Calculated properties

According to HSEsol, B₂NP [P3m1] (+3% (101̄0) biaxial strain) has a theoretical band gap of 0.79 eV.
According to GGA-PBEsol, Ru₂YB₂ [I4/mmm] has a density of 7.269 g/cm³, a mean distance to the nearest neighbour of 2.280 Å, a lattice constant a of 3.941 Å, a lattice constant c of 9.195 Å and a mean distance from the Y site to its 18 nearest neighbours of 3.105 Å.
At the SG4 level, B19 PtNb shows a lowest optical phonon at the zone centre (negative if imaginary) of 92.95 cm⁻¹.
At the MACE-MPA-0 (machine-learned potential) level, PtMoVTi [F4̄3m] shows a bulk modulus of 228 GPa.
At the WC level, Pt₂RuV [P4/mmm] (lattice fixed to that of VFePt₂) shows a density of states within about 0.2 eV of the Fermi level of 1.106 states/eV per atom and a mean Fermi velocity of 2.852 10⁵ m/s.
At the r2SCAN+rVV10 level, Ga₂Hf₂La [I4/mmm] shows a theoretical band gap of 0.00 eV.
At the HSE level, Bi₄Au₃AgSr₄ [Cm] shows a theoretical band gap of 0.00 eV.
According to DD-RSH-CAM, Al₂GaN₃ [P4/nmm] has a theoretical band gap of 4.47 eV. Experimentally, Al2GaN3 (alloy, P63mc) has a band gap of 4.87 eV (film, optical transmittance and reflectance).
According to HSE, BaSbO3 [R3] has a theoretical smallest direct gap of 3.742 eV. Experiment gives BaSbO3 (breathing-distorted cubic perovskite, Fm-3m) a smallest direct gap of 2.54 eV (powder, 300 K, diffuse reflectance spectroscopy).
At the r2SCAN-L level, Zn₂HgCdMg₂Te₆ [P2] (+2.4% (001) biaxial strain, out-of-plane dimension fixed) shows a theoretical smallest direct gap of 0.727 eV.
At the PET-OMat-S (machine-learned potential) level, MnSi₂ [I4/mcm] (remark: without LO-TO splitting) shows a highest zone-center phonon of 416 cm⁻¹.
According to GGA-PBEsol, Al4GeSb2Te [I-42m] has an electron effective mass of 0.19 electron masses.
At the GGA-PBEsol level, Sr3Ga4 [Immm] shows an elastic Debye temperature of 243.5 K.
According to LAK, NiAs-type TiAs has a volume of 18.1 Å³ per atom.
At the LDA level, GaRuY [P6̄2m] (lattice fixed to that of ScRuGa) shows a density of states within about 0.2 eV of the Fermi level of 0.632 states/eV per atom.
At the LDA level, Zn₃PtMg₃Ge₂ [P6̄2m] shows a formation energy of -0.33 eV per atom.
At the r2SCAN+rVV10 level, Cu₂TeI₃Br₃ [P1] (remark: doubtful) shows a hole mass (harmonic mean over directions) of 0.823 m_e.
According to GGA-PBEsol, TiZrBa₂S₆ [Fm3̄m] has a formation energy of -1.80 eV per atom.
At the PBEsol+D3(BJ) level, KMg₄SbBi₂ [P4/mmm] (+2.4% strain applied along the [001] axis) shows an energy relative to the unstrained cell of 2.259 meV/atom and a uniaxial stress, positive in tension of 1.024 GPa.
At the r2SCAN+D3(BJ) level, Cd₂SiGeP₂Bi₂ [C2] shows a volume of 26.8 Å³ per atom.
At the PET-OMAD-S (machine-learned potential) level, MgLiKS₂ [I4̄m2] (remark: without LO-TO splitting) shows a highest zone-center phonon of 418 cm⁻¹.
According to rev-vdW-DF2, GaTaZrC [P3̄m1] has a density of states within about 0.2 eV of the Fermi level of 0.297 states/eV per atom.
According to r2SCAN+D3(BJ), SnSi₂P₃ [P1] has a mean distance from Sn to its 4 nearest neighbours of 2.539 Å.
At the GGA-PBEsol level, MgHg2Te3 [Imm2] (at 4 GPa) shows a lowest optical phonon at the zone centre (negative if imaginary) of 13.80 cm⁻¹.
According to r²SCAN, PbS₂ [Pnnm] has a theoretical band gap of 0.80 eV.
At the r2SCAN+rVV10 level, ordered Sn₀.₆Ge₀.₄Te₂ [P3̄m1] (remark: doubtful: it relaxed to a cell whose proportions differ from the given one's by over 8%) shows a lowest optical phonon at the zone centre (negative if imaginary) of -37.83 cm⁻¹.
At the GGA-PBEsol level, ordered Sn₀.₅Ge₃.₅C [I4̄m2] (+1% (100) biaxial strain) shows an energy relative to the unstrained cell of 2.089 meV/atom and a mean in-plane stress, positive in tension of 1.665 GPa.
At the PET-OMAD-S (machine-learned potential) level, SrO₂ [C2/c] (under 5 GPa pressure) shows a volume of 13.5 Å³ per atom. Experiment gives SrO2 (I4/mmm) at ambient pressure a volume of 13.76 Å³/atom (diffraction).
According to revTPSS, TlGeSbBr6 [P312] (remark: doubtful) has an electron effective mass of 0.43 electron masses.
According to GW (G0W0@PBE), AlP [P4₂/mnm] (+3% (100) biaxial strain) has a theoretical band gap of 2.16 eV. Experiment gives unstrained AlP (F-43m) a band gap of 2.45 eV (300 K, indirect absorption edge).
At the r²SCAN level, marcasite-type FeSe₂ [Pnnm] (under 8 GPa pressure) shows an elastic Debye temperature of 515.1 K. In experiments on FeSe2 (Pnnm) at ambient pressure, the Debye temperature is 366 K (calorimetric, near 0 K, from T^3 law).
At the HSE level, Mg2Zn2S3Se [P3m1] shows a lowest optical phonon at the zone centre (negative if imaginary) of 44.17 cm⁻¹.